Simulation summary

formula	space group	system	functional	remark	result	measured
Cu2Sb-type manganese aluminum germanide	-	uniaxial strain ε = +2% along [001]	SevenNet-0 (machine-learned potential)	without LO-TO splitting	highest zone-center phonon frequency 293 cm-1	-
MgCdSi2SbP3	P1, no. 1	-	DFT-r2SCAN	-	mean distance from Sb to its 4 nearest neighbours 2.657 Å	-
TaSi	Cmcm	-	optB88-vdW	-	volume 15.5 Å³/atom	-
silicon carbide (SiC)	Cmmm, no. 65	-	PET-OMAD-S+D3(BJ) (machine-learned potential)	-	volume 14.1 Å³/atom	SiC (51-layer polytype, R3m): volume 10.34 Å³/atom (diffraction)
Al3B3P4As2	P3m1, no. 156	-	DFT-r2SCAN	-	hole mass (harmonic mean over directions) 0.359 m_e; shear modulus (Hill average) 71.42 GPa; Young's modulus (Hill average) 174.7 GPa; elastic constant C11 195.4 GPa; elastic constant C12 48.39 GPa	-
MgZnPb2Br8	C2/m, no. 12	-	rVV10	without LO-TO splitting	highest zone-center phonon frequency 210 cm-1	-
tetragonal TaNi3	-	biaxial ε_∥ = -2.4%, (100) plane	DFT-HSE06	-	calculated band gap 0.00 eV	-
Pt6SiGe	I-42m, no. 121	-	DFT (LDA)	doubtful: it includes the strain energy of another functional's geometry	formation energy -0.42 eV/atom	-
SrZn2F6	P-31m	-	optB88-vdW	-	calculated smallest direct gap 4.877 eV	-
LiYPdSi	F-43m, no. 216	-	PBE0	-	calculated band gap 1.46 eV	-
Mo3Rh5	Amm2, no. 38	-	PET-MAD-S 1.6 (machine-learned potential)	-	formation energy -0.22 eV/atom	-
BaMn2Bi2	I4/mmm	at 1.5 GPa	r²SCAN+rVV10	-	largest spin moment on one atom 4.310 μB	BaMn2Bi2 (ThCr2Si2-type, I4/mmm) at ambient pressure: ordered moment 3.83 μB (single crystal, for Mn, 4 K, single-crystal neutron diffraction)